First-principles data

With PBE, we obtain for Sc3Al2N5 (C2/m) (remark: doubtful: it includes the strain energy of another functional's geometry) an E<sub>form</sub> of -1.6 eV atom⁻¹.

With PBE, we obtain for the (001) surface of C49 TiSi2 (Cmcm) (3.6 Å film) (remark: doubtful: it includes the strain energy of another functional's geometry) an E<sub>surf</sub> of 1.7 J m-2.

Calculations on SnSiO<sub>4</sub> (Pmn2<sub>1</sub>, orthorhombic) with PBE+D3(BJ) (remark: doubtful: it includes the strain energy of another functional's geometry) yield an E<sub>form</sub> of -2.0 eV atom⁻¹.

Calculations on a neutral As-on-Pt antisite in BaPtAs (P213) (24-atom cell) with PBE yield a D(E) averaged from about 0.4 eV below to about 0.4 eV above E<sub>F</sub> of 0.456 states/eV per atom.

Calculations on the (0001) surface of Ti (P6/mmm) (15.8 Å film) with PBE yield a D(E) averaged from about 0.2 eV below to about 0.2 eV above E<sub>F</sub> of 1.161 states/eV per atom.

Calculations on K<sub>4</sub>HfZrF<sub>12</sub> (C2, monoclinic) with HSE06 yield a calculated bandgap energy of 8.2 eV.

Calculations on a (110) thin film of BP (approximately 10 Å thick) with HSE06@PBE yield a calculated bandgap energy of 1.3 eV.

With HSE06, we obtain for the (11-20) surface plane of Sn<sub>2</sub>GeSeTe<sub>2</sub> (P3m1, trigonal) (thickness t = 8.7 Å) an electron affinity χ of 3.9 eV.

Calculations on a 2D sheet of 2H-WS<sub>2</sub> (P6<sub>3</sub>/mmc, hexagonal) (1 monolayer) with optB88-vdW yield an electron affinity χ of 4.1 eV. Experiment gives WS2 (R3m) an electron affinity of 3.62 eV (film, 1 layer, inverse photoemission with UPS).

With PBEsol, we obtain for a (001) thin film of Sr<sub>2</sub>FeO<sub>4</sub> (ca. 12 Å thick, in the ordered crystal's own setting) a calculated bandgap energy of 0.0 eV.

With PBEsol, we obtain for the (0001) surface of LuOF (R-3m) (6.2 Å film) a valence band maximum below the vacuum level of 6.5 eV.

Calculations on a neutral Ni antisite on the Mn site in MnFeNi (I4mm, tetragonal) (54-atom simulation cell, with respect to the elemental phases) with PET-OMat-S (machine-learned potential) yield an E<sub>form</sub> of -0.2 eV.

With PBEsol, we obtain for the (001) surface plane of rock-salt InN (thickness t = 18.6 Å) (remark: doubtful) a vacuum work function of 4.3 eV.

Calculations on an In-for-Ge substitution in W<sub>2</sub>MoGeSi<sub>5</sub> (P1, triclinic) (1 of 4 replaced) with r²SCAN+SOC (remark: doubtful: it includes the strain energy of another functional's geometry) yield an energy of substitution of 1.5 eV.

With rev-vdW-DF2, we obtain for the (010) surface plane of C54 TiGe<sub>2</sub> (Fddd, orthorhombic) (thickness t = 10.7 Å) a D(E) averaged from about 0.2 eV below to about 0.2 eV above E<sub>F</sub> of 0.534 states/eV per atom.

With PBE, we obtain for sinoite (Si<sub>2</sub>N<sub>2</sub>O) a B<sub>0</sub> of 131 GPa.